AuIn (R-3m) / SevenNet-0 (machine-learned potential) (remark: doubtful: it relaxed to a cell whose proportions differ from the given one's by over 8%) / cell volume per atom 22 Å3/atom
AuGaF4 (Cmmm) / LDA / cell volume per atom 14 Å3/atom
Ge2SSe (R-3m) / SevenNet-l3i5 (machine-learned potential) / cell volume per atom 22 Å3/atom
PbHfO2S (P4/mmm), external pressure of 3 GPa / PBE / cell volume per atom 17 Å3/atom
cassiterite (SnO2) / PBEsol / cell volume per atom 12 Å3/atom; vs lab value: volume = 11.97 Å³/atom (diffraction)
BaCaZr2O6 (P4/mmm) / BLYP / cell volume per atom 15 Å3/atom
NiAg (Cmmm) / PBEsol / cell volume per atom 14 Å3/atom
ordered Nb0.25Ta0.75O2 (C2/m) / MACE-MPA-0 (machine-learned potential) / cell volume per atom 12 Å3/atom
Cr3MoO12 (I4mm) / LDA / cell volume per atom 13 Å3/atom
rock salt InSb / PET-OMAD-S (machine-learned potential) / cell volume per atom 27 Å3/atom; vs lab value: InSb (F-43m): volume = 34.12 Å³/atom (diffraction)
WSi2 (P6/mmm) / PBEsol / cell volume per atom 14 Å3/atom; vs lab value: WSi2 (I4/mmm): volume = 13.48 Å³/atom (diffraction)
Li2InBiS4 (C2/m) / PET-MAD-S 1.6+D3(BJ) (machine-learned potential) / cell volume per atom 20 Å3/atom